PBEsol+SOC gives BaSrRuCdO$_6$ (space group Cm) a calculated band gap of 0.00 eV. WC predicts that TiSiO4 (space group F-43m) (-1.5% biaxial strain in the (001) plane) has an average volume per atom of 20.6 Å³/atom. r²SCAN gives YInGa$_2$N$_4$ (space group I$\bar{4}$) (-2.4% (001) biaxial strain) a static dielectric constant ε$_0$ of 11.6. Measurements on unstrained SrCu2SiS4 (P31) find a smallest direct gap of 3.4 eV (powder, diffuse reflectance). HSE predicts that SrCu2SiS4 (space group I-42m) (+1.2% biaxial strain in the (001) plane) has a calculated direct band gap of 2.475 eV, a strain energy E$_s$ of 1.250 meV/atom and an average in-plane stress (tensile positive) of 0.870 GPa. r²SCAN predicts that MgHf$_3$C (space group Pm$\bar{3}$m) has an average volume per atom of 18.5 Å³/atom. MACE-MPA-0 (machine-learned potential) gives ordered SnMnS$_{1.5}$Te$_{0.5}$ (space group Pm) an incompressibility of 29 GPa. Measurements on unstrained V2O5 (Pmmn) find a static permittivity of 13.84. GGA-PBEsol predicts that α-divanadium pentoxide (space group Pmmn) (-3% (100) biaxial strain) has a static dielectric constant ε$_0$ of 21.3. r2SCAN+rVV10 gives CoTeI (space group Pmmn) a ΔH$_f$ of -0.28 eV per atom.